We ran r2SCAN+rVV10 on BiPt₂Te₃ (space group P-3m1) and found that its shear modulus of elasticity is 31 GPa and its Young's modulus is 80 GPa.
When Cu₂MgGeTe₄ (space group I-42m) is calculated with r²SCAN, the density ρ is 5.36 g/cc, the energy relative to the most stable decomposition products is 28 meV per atom and the E_coh per atom is 3.14 eV per atom.
When the (112) surface of scheelite-type barium molybdate(VI) (space group I4₁/a) is calculated with r²SCAN, the surface energy σ is 0.5 J m⁻².
When ilmenite-type cadmium metatitanate is calculated with r2SCANh, the average volume per atom is 12 A^3/atom. Experiment gives it a volume of 11.85 Å³/atom (diffraction).
We ran Boltzmann equation in r2SCAN+rVV10 on InS (space group P63/mmc) and found that its fraction of the phonon thermal conductivity carried by interband tunneling at 300 K (r2SCAN BTE) is 0.00 %, its ratio of maximum to minimum directional lattice thermal conductivity at 300 K from the Boltzmann transport equation with the r2SCAN functional is 7.17, its lowest principal lattice thermal conductivity at 300 K from the phonon Boltzmann equation with r2SCAN force constants is 2.20 W m⁻¹ K⁻¹, its mean relative spectral width of the phonon modes at 300 K from Boltzmann transport theory at the r²SCAN level is 0.70 % and its direction-averaged lattice contribution to the thermal conductivity at 300 K from Boltzmann transport theory at the r2SCAN level is 11.23 W m⁻¹ K⁻¹.
When SmPdAl (space group Pnma) is calculated with r²SCAN, the principal plasma energy ratio ħω_p,mid/ħω_p,max is 0.88, the solar absorptivity of a planar surface is 41 %, the daylight transmittance at a film thickness of 10 nm is 25 %, the −ε_1/ε_2 at 633 nm is 0.20, the reflectance (633 nm) is 58 % and the polarised reflectance contrast ΔR at 633 nm is 11 points.
When pyrite-type ZnSe2 (space group Pa-3) is calculated with HSE06, the formation energy per atom is -0.4 eV per atom.
When Ba₂Mn₂As₂O (space group P6₃/mmc) is calculated with r2SCAN+rVV10, the bulk modulus K is 58 GPa.
We ran a calculation of effective masses (r2SCAN on HSE06's structure, without spin-orbit coupling) on Sr₂Ca(PO₄)₂ (space group R-3m) and found that its abs(E_c↑ − E_c↓) is 0.00 eV, its CB to CB+1 separation ΔE at the CBM k-point is 0.79 eV, its minimum splitting between the top two valence bands near the VBM is 0.00 eV, its effective hole mass m_h* along the direction of smallest mass is 1.79 m₀, its highest hole effective mass in any crystal direction is 5.07 m₀ and its splitting between the spin-up and spin-down valence band maxima is 0.00 eV.
When Lu₄Hf₃O₁₂ (space group P-1) (temperature: 300) is calculated with Boltzmann equation in PET-MAD, on a structure that the potential relaxed and DFT didn't, the MLIP-BTE fraction of phonon thermal conductivity arising from intermode tunneling at 300 K is 17.38 %, the fraction of the scattering of heat-carrying phonons arising from four-phonon (4ph) processes at 300 K in a Boltzmann transport calculation with a machine learning interatomic potential (MLIP) is 5.7 %, the mean free path above which phonons carry half of the heat at 300 K (Boltzmann transport, machine-learned potential) is 40.7 nm, the phonon thermal conductivity along a at 300 K from the BTE with MLIP force constants is 3.74 W m⁻¹ K⁻¹, the lattice thermal conductivity along the b axis at 300 K from the Boltzmann transport equation with a machine-learning potential is 3.49 W m⁻¹ K⁻¹ and the c-axis lattice thermal conductivity at 300 K from the Boltzmann transport equation with a machine-learned potential is 3.30 W m⁻¹ K⁻¹.
We ran r²SCAN on PtIn6Ga2O8 (space group Fm-3m) and found that its average volume per atom is 15 A^3/atom.
We ran r²SCAN on CaFe2O4-type strontium yttrate and found that its lattice thermal conductivity along the a axis at 300 K from the Boltzmann transport equation with r2SCAN is 3.11 W m⁻¹ K⁻¹, its lattice contribution to the thermal conductivity along b at 300 K (Boltzmann transport, r2SCAN meta-GGA) is 7.19 W m⁻¹ K⁻¹, its c-axis lattice thermal conductivity at 300 K from the Boltzmann transport equation with r2SCAN is 2.93 W m⁻¹ K⁻¹, its r2SCAN BTE mean free path Λ_50 at 50% thermal conductivity accumulation at 300 K is 19.0 nm, its directionally averaged lattice thermal conductivity κ_l at 300 K for a monoisotopic composition (Peierls–Boltzmann equation, r2SCAN) is 4.42 W m⁻¹ K⁻¹ and its proportion of heat-carrying phonon scattering due to four-phonon interactions in an r2SCAN BTE calculation at 300 K is 10.8 %. Experimentally, SrY2O4 (Pnma) has a thermal conductivity of 7.6 W/(m K) (polycrystal, 99% dense, 300 K, laser flash with DSC heat capacity) and a thermal conductivity of 7.6 W/(m K) (polycrystal, 300 K, 98.8% dense, laser flash).
When ZrTa₃C₄ (space group R-3m) is calculated with r²SCAN, the density ρ is 12.26 g/cc, the energy relative to the most stable decomposition products is 3 meV per atom and the density of states at the Fermi level is 0.28 per eV per atom.
We ran r²SCAN on glaserite-type Rb₁.₅Na₀.₅RuO₄ and found that its average volume per atom is 18 A^3/atom.
We ran r2SCAN+rVV10 on the (011) surface of K3In4Bi4 (space group Immm) and found that its work function is 3.4 eV.
When a CsCuSe₂(021) slab (space group Pmmm) is calculated with r²SCAN, the surface energy σ is 0.2 J m⁻².
When AgZn₂GaSe₂S₂ (space group Cm) is calculated with strained cells' levels (r2SCAN, without spin-orbit coupling), the conduction-band deformation potential is 5.1 eV.
When K₂Hf₂S₅ (space group C2/m) is calculated with HSE06, the computed minimum vertical gap between the valence and conduction bands is 2.03 eV.
When Y3MgO (space group Pm-3m) is calculated with r²SCAN, the twice the first moment of the Eliashberg function α²F(ω) is 125 meV² and the logarithmic moment ω_log of the Eliashberg spectral function at the r2SCAN level, after any spin-orbit correction is 19.3 meV.
When HoHfB4 (space group P6/mmm) is calculated with linear response in r2SCAN, the electron-phonon coupling constant λ is 0.28.
When CaB2C2 (space group I4/mcm) is calculated with HSE06, the average volume per atom is 11 A^3/atom.
When the (10-13) surface of Mn2Fe3Al4 (space group P-3m1) is calculated with r²SCAN, the work function is 4.6 eV.
When the (110) surface of germanium disulphide (GeS₂) (space group I-42d) is calculated with r²SCAN, the surface energy σ is 0.5 J m⁻².
When LaMg₄Pd (space group Pmma) is calculated with r²SCAN, the ρ(300 K) for 8 nm × 8 nm wire (r2SCAN, SOC-corrected where applicable) is 50.3 μΩ-cm, the r2SCAN Drude scattering time τ of electrons at 300 K, including any SOC correction is 8.9 fs, the phonon-limited resistivity at 77 K from the Ziman formula (r2SCAN, including any spin-orbit correction) is 9.74 μΩ-cm, the bare plasma frequency from the r2SCAN functional, after any correction for spin-orbit effects is 3.28 eV, the relative increase in electron-phonon resistivity with temperature at 300 K in r²SCAN (spin-orbit correction included, if any) is 0.352 % per K and the resistivity anisotropy ρ_max/ρ_min (r2SCAN, with any spin-orbit correction) is 1.87.